{"formula": "K4 Se1 Te3 Zr1", "sg": "Pnma, orthorhombic", "xc": "r²SCAN+rVV10 with independent particles and HSE06's gap", "electronic permittivity by independent particles": 4.39, "Abbe number": 7.6, "spread of the onset of absorption between polarisations [eV]": 0.09, "limiting solar efficiency of a film 500 nm thick [%]": 3.0, "absorption coefficient at 589 nm [per μm]": 0.00}
{"formula": "Ca1 Li1 N1", "sg": "P4/nmm, tetragonal", "xc": "DFT-r2SCAN", "volume [Å³ per atom]": 11.9}
{"formula": "MgAgSb", "sg": "F-43m", "xc": "DFT-PBEsol", "product of λ and the phonons' mean square energy [meV²]": 34, "logarithmic mean energy of the phonons that couple [meV]": 9.1}
{"formula": "RbSn2Cl5", "sg": "I4/mcm", "xc": "DFT-r2SCAN", "electronic permittivity": 3.93}
{"formula": "Ba1 O5 Th1 Zn2", "sg": "P4/mmm, tetragonal", "xc": "DFT-r2SCAN", "mean electron mass [electron masses]": 0.34}
{"formula": "Ga1 Nb2 V3", "sg": "Cm, monoclinic", "xc": "DFT-r2SCAN", "energy of formation [eV per atom]": -0.19}
{"formula": "Ag1 C2 I1 Sc4", "sg": "P-6m2, hexagonal", "xc": "r²SCAN+rVV10", "volume [Å³ per atom]": 17.8}
{"formula": "Ba2 Cd1 O4 Zn1", "sg": "Cm, monoclinic", "xc": "TASK", "calculated excess of the least direct gap over the band gap in TASK [eV]": 0.08}
{"formula": "Ba3 F4 Mg1 Te2", "sg": "I-4m2, tetragonal", "xc": "DFT-r2SCAN", "volume [Å³ per atom]": 25.8}
{"formula": "Br5 Ga1 Sn2", "sg": "Pbcn, orthorhombic", "xc": "r²SCAN+rVV10", "calculated Kane energy of the transition across the least direct gap [eV]": 0.00}
{"formula": "Br1 Cu1 In2 Se3", "sg": "P1, triclinic", "xc": "r²SCAN with spin-orbit coupling", "band gap with spin-orbit coupling in r2SCAN [eV]": 0.86}
{"formula": "P1 Pd3 Pt5", "sg": "Cmcm, orthorhombic", "xc": "DFT-r2SCAN", "share of sunlight that a flat surface absorbs [%]": 29, "plasmonic quality −ε1/ε2 at 633 nm": 0.65, "reflectance at 633 nm [%]": 69, "transmittance of daylight through a film 10 nm thick [%]": 21, "contrast of the reflectance between polarisations at 633 nm [points]": 9, "ratio of the second-greatest to the greatest of the three principal plasma energies": 0.92}
{"formula": "fergusonite YNbO4", "sg": "C2/c, monoclinic", "xc": "DFT-r2SCAN", "energy of formation [eV per atom]": -3.46}
{"formula": "B2 LaMg", "sg": "Pm-3m", "xc": "DFT-r2SCAN", "volume [Å³ per atom]": 31.5, "experiment": "volume = 31.29 Å³/atom (diffraction)"}
{"formula": "Al1 Cr4 Ga1 Lu2", "sg": "R-3m, rhombohedral", "xc": "r²SCAN+rVV10", "density [g/cm³]": 7.85, "energy above competing phases [meV/atom]": 87, "cohesive energy [eV/atom]": 4.08}
{"formula": "In2 O4 Sr1", "sg": "Fd-3m, cubic", "xc": "DFT-HSE06", "calculated least direct gap [eV]": 3.33, "density [g/cm³]": 6.00, "energy above competing phases [meV/atom]": 33, "experiment": "In2 O4 Sr1 (orthorhombic, Pnma): band gap = 3.8 eV (powder, UV-vis diffuse reflectance)"}
{"formula": "H3 In1 La2 Si1", "sg": "Amm2, orthorhombic", "xc": "DFT-r2SCAN", "density [g/cm³]": 5.92, "cohesive energy [eV/atom]": 3.81, "states at Fermi level [per eV per atom]": 0.095}
{"formula": "Cl2 K1 Tl1", "sg": "P4/mmm, tetragonal", "xc": "r²SCAN+rVV10", "energy of formation [eV per atom]": -1.73}
{"formula": "Sr2RhTaO6", "sg": "P21/c", "xc": "DFT-r2SCAN", "density [g/cm³]": 7.37, "energy above competing phases [meV/atom]": -33, "cohesive energy [eV/atom]": 6.15}
{"formula": "In1 Ni2 Sb1", "sg": "P-6m2, hexagonal", "xc": "DFT-PBEsol", "resistivity at 300 K of a square wire 8 nm wide [μΩ cm]": 12.7}
{"formula": "Nd2Ti2O5Se2", "sg": "I4/mmm", "xc": "DFT-r2SCAN", "remark": "without LO-TO splitting", "top optical phonon [cm⁻¹]": 865}
{"formula": "Al3 P1 S3", "sg": "Cm, monoclinic", "xc": "optB86b-vdW", "calculated band gap [eV]": 1.76}
{"formula": "As1 Ir1 K1", "sg": "P4/nmm, tetragonal", "xc": "anisotropic Eliashberg theory in PBEsol", "superconducting temperature by anisotropic Eliashberg theory [K]": 0.7}
{"formula": "As3 Cl2 Li1 O4", "sg": "Pc, monoclinic", "xc": "r²SCAN+rVV10", "volume [Å³ per atom]": 16.0}